PBE0@PBE predicts that Zn2MgO3 (Cmc21, #36) has a calculated E_gap of 4.04 eV. In the lab, Zn2MgO3 (alloy, P63mc) shows a band gap of 3.99 eV (film, optical transmission).